DFT results

PBE+rVV10L run on trigonal InAlPAs (P3m1), with the lattice vectors of InGaPAs finished: theoretical E_gap = 0.6 eV
r2SCAN run on hexagonal tungsten tantalum nitride (W₂TaN₃) (P6̄m2) finished: theoretical E_gap = 0.0 eV
r2SCAN run on tetragonal lithium gallium zirconium oxide (LiGaZr₂O₆) (P4/mmm) finished: theoretical E_gap = 0.0 eV
PBEsol run on orthorhombic MnSiN₂ (Pna2₁), FM spin arrangement finished: theoretical E_gap = 0.3 eV; vs measured: MnSiN2 (Pna21): band gap = 3.5 eV (powder, diffuse reflectance)
GW (G0W0@PBE) run on tetragonal barium strontium titanium oxide (BaSrTi₂O₆) (P4/mmm) finished: theoretical E_gap = 3.2 eV; vs measured: BaSrTi2O6 (alloy, Pm-3m): band gap = 3.46 eV (film, optical absorption edge)
HSE06@PBE run on monoclinic hafnium zirconium oxide (HfZrO₄) (P2₁/m) finished: theoretical E_gap = 6.2 eV
PBEsol run on tetragonal lead yttrium zirconium oxide (PbY₂ZrO₆) (I4̄2m) finished: theoretical E_gap = 2.3 eV
LDA run on trigonal Pb₂ZnSeTe₂ (P3m1), under 3 GPa pressure finished: theoretical E_gap = 0.0 eV
PBE0@PBE run on monoclinic Pb₈S₂Se₃Te₃ (Pm) finished: theoretical E_gap = 1.8 eV
PBEsol+D3 run on rhombohedral InSbSeTe₂ (R3m), +0.75% uniaxial strain parallel to [11̄00] finished: theoretical E_gap = 0.0 eV
PBEsol run on trigonal intermetallic PdPt₂ (P3̄m1) finished: theoretical E_gap = 0.0 eV
PBE0@PBE run on SnGeHf₂O₆, two-dimensional crystal, strained +1.5% along both in-plane axes finished: theoretical E_gap = 5.1 eV
PBEsol run on monoclinic magnesium zinc oxide (MgZn₂O₃) (Cm) finished: theoretical E_gap = 1.3 eV; vs measured: MgZn2O3 (alloy, P63mc): band gap = 3.99 eV (film, optical transmission)
HSEsol run on SnPSe3 (P21/c) finished: theoretical E_gap = 1.9 eV; vs measured: band gap = 1.73 eV (single crystal)
GW (G0W0@PBE) run on monoclinic Sc₂GeSiO₇ (Cm), +2.4% isotropic strain within the (010) plane finished: theoretical E_gap = 6.8 eV
r2SCAN run on Mo6GaP (Pm-3) finished: theoretical E_gap = 0.0 eV
GFN1-xTB (tight binding) run on HfSi5N8 (Pm), +2.4% biaxial strain in the (001) plane finished: theoretical E_gap = 1.8 eV
rev-vdW-DF2 run on GeBi2Te4 (I-4m2) finished: theoretical E_gap = 0.0 eV; vs measured: GeBi2Te4 (R-3m): band gap = 0.23 eV
PBE run on double perovskite Cs₂AgInBr₆ (remark: doubtful: so small a gap may close between the k-points) finished: theoretical E_gap = 0.1 eV; vs measured: optical gap = 2.36 eV (powder, diffuse reflectance)
HSE06@PBE run on monoclinic indium gallium aluminum nitride (InGa₃Al₂N₆) (Cm) finished: theoretical E_gap = 2.9 eV
HSE06@PBE run on monoclinic Sn₃GeO₈ (C2/m), +3% isotropic strain within the (001) plane finished: theoretical E_gap = 2.3 eV
PBE+D3 run on BiSbSeTe2 (C2/m), -3% biaxial strain in the (100) plane finished: theoretical E_gap = 0.4 eV
HSE06@PBE run on SrPbZr2O6 (Pmm2), on the lattice of BaPbZr2O6 finished: theoretical E_gap = 4.6 eV
PBE+D3(BJ) run on CdZn2S3 (I-4m2) finished: theoretical E_gap = 1.6 eV